Computed values

Calculations on Lu3C (Immm, orthorhombic) (with the lattice vectors of Y3C) with hybrid DFT (HSE06) yield a N(E) within ~0.2 eV of EF of 0.939 states/eV per atom and a mean Fermi speed of 2.071 10⁵ m/s.
With SG4, we obtain for Sn2PbC (I-42d, tetragonal) a N(E) within ~0.4 eV of EF of 0.266 states/eV per atom.
Calculations on PdCuAl2 (Fm-3m, cubic) with rSCAN yield a calculated band gap of 0.00 eV.
With PET-MAD-S 1.6 (machine-learned potential), we obtain for ScGa2AlN4 (Cmmm) (+2% biaxial strain in the (010) plane) an average volume per atom of 9.8 A^3/atom.
With DFT (PBEsol), we obtain for BaAuGa2Si (I4mm, tetragonal) a bulk modulus K of 71 GPa.
With optPBE-vdW, we obtain for Hg3STeSe (P21) an average volume per atom of 31.9 A^3/atom.
With DFT (PBEsol), we obtain for ordered Ba0.2Ca0.8O (C2/m, monoclinic) (with the lattice vectors of BaSr4O5) a calculated band gap of 3.13 eV.
Calculations on NbPt (Pmma, orthorhombic) with PET-OMAD-S (machine-learned potential) yield a bulk modulus K of 225 GPa.
Calculations on GeO2 (Ima2, orthorhombic) (-1% uniaxial strain parallel to [100]) with DFT (PBEsol) yield a lowest q = 0 optical phonon frequency ν_opt (minus sign if imaginary) of 74.51 1/cm, an orientationally averaged electronic relative permittivity εr,∞ of 2.461 and a polarization-averaged long-wavelength refractive index of 1.569. In experiments on unstrained GeO2 (P42/mnm), the electronic permittivity is 4.1 (in the basal plane). In experiments on unstrained GeO2 (amorphous), the refractive index is 1.603 (at 656 nm).
With PET-OMat-S (machine-learned potential), we obtain for Ga3PSb2 (I-4m2) (at 1 GPa) an average κL at room temperature of 14.55 W m⁻¹ K⁻¹, a lattice contribution to the thermal conductivity normal to the c axis at room temperature of 15.86 W m⁻¹ K⁻¹ and a κl,avg (300 K, no isotope scattering) of 14.82 W m⁻¹ K⁻¹.
Calculations on TiSi3C4 (P-4m2, tetragonal) (external pressure of 16 GPa) with PBEsol+DMFT yield a largest persistent d-electron local moment in the paramagnet of 0.025 μB and an instantaneous d-shell moment (maximum over sites) of 1.450 μB.
With DFT (PBEsol), we obtain for HfZr2NbN4 (Pmmm, orthorhombic) a N(E) within ~0.2 eV of EF of 0.333 states/eV per atom, a Hill-averaged shear modulus GH of 164.6 GPa, an E_VRH of 414.4 GPa, a Poisson's ratio (Hill) of 0.259, an aggregate compressional wave velocity VP of 7.369 km s⁻¹ and a speed of sound (shear waves, polycrystal) of 4.202 km s⁻¹.